Simulation summary

We ran GGA-PBE on LaPd2Si2 [I4/mmm, No. 139] and found that its volume is 18.5 Å³/atom. When NbP [P63/mmc] is calculated with LDA, the volume is 15.3 Å³/atom. We ran MACE-MPA-0 (machine-learned potential) on YScH6O6 [P-6, No. 174] and found that its volume is 8.4 Å³/atom. We ran GGA-PBEsol on TaNbC [P3m1, No. 156] (+4.5% isotropic strain within the (10-10) plane) and found that its volume is 14.5 Å³/atom. When ZnTiIr2 [Fm-3m, No. 225] is calculated with LDA, the volume is 13.5 Å³/atom. We ran GGA-PBEsol on ZrZn [Pm-3m, No. 221] and found that its volume is 17.8 Å³/atom. Experimentally, it has a volume of 18.56 Å³/atom (diffraction). When CuAl5 [Pmmn, No. 59] (at 1.5 GPa) is calculated with GGA-PBEsol, the volume is 15.1 Å³/atom. When PbSnSTe [P4/mmm, No. 123] (at 1 GPa) is calculated with PET-OMat-S (machine-learned potential), the volume is 30.0 Å³/atom. When Zn2TeS [P4/mmm, No. 123] is calculated with GGA-PBEsol, the volume is 19.5 Å³/atom. When LiPbAlBi2 [Pmmm] (+1.2% biaxial strain in the (001) plane) is calculated with GGA-PBEsol, the volume is 32.8 Å³/atom. When Au2CuGe3 [P-3m1, No. 164] is calculated with SevenNet-l3i5 (machine-learned potential), the volume is 18.7 Å³/atom. When VN [P4/nmm, No. 129] is calculated with GGA-PBE, the volume is 8.8 Å³/atom. As measured, VN (Fm-3m) has a volume of 8.82 Å³/atom (293 K, diffraction). When TaNbAl6 [P4/mmm, No. 123] (-0.5% isotropic strain within the (001) plane) is calculated with GGA-PBEsol, the volume is 15.5 Å³/atom. We ran r²SCAN on Cd3ZnS4 [P-43m] and found that its volume is 23.7 Å³/atom. When VSn4S9Se [P3m1] is calculated with PBE+D3(BJ), the volume is 21.7 Å³/atom. When ZnCd2F2Br4 [Pmmm, No. 47] is calculated with GGA-PBEsol, the volume is 28.1 Å³/atom. When Cd2Zn2S3Se [P3m1, No. 156] is calculated with GGA-PBEsol, the volume is 22.7 Å³/atom. When NdFe2Sb2 [I4/mmm] is calculated with GGA-PBE, the volume is 21.6 Å³/atom. When GeSi2O6 [C222, No. 21] (uniaxial strain ∥ [001]: +2%) is calculated with GGA-PBEsol, the volume is 14.7 Å³/atom. When GeTi3O8 [P-4m2, No. 115] is calculated with PET-OMAD-S (machine-learned potential), the volume is 11.2 Å³/atom. When SiC3 [R3m] is calculated with MEAM (force field), the volume is 7.2 Å³/atom. We ran PBE+D3(BJ) on W4S5Te3 [Cm] (-1.2% biaxial strain in the (100) plane) and found that its volume is 19.7 Å³/atom. When In2Ga2P3As [Pmm2] (-1% uniaxial strain along [100]) is calculated with LDA, the volume is 22.7 Å³/atom. When CaMnN2 [P6_3/mmc, No. 194] (+0.5% isotropic strain within the (11-20) plane) is calculated with PET-OMat-S (machine-learned potential), the volume is 11.0 Å³/atom.